GeO5SrZr (No. 15) by evGW0 from r2SCAN → Eg^dir (evGW₀) 6.62 eV
InMg2O6Ta (No. 146) by evGW0 from r2SCAN → Eg^dir (evGW₀) 5.91 eV
rocksalt potassium chloride by evGW0 from r2SCAN → Eg^dir (evGW₀) 8.90 eV [observed: band gap 8.5 eV]
indium vanadate-III by evGW0 from r2SCAN → Eg^dir (evGW₀) 5.82 eV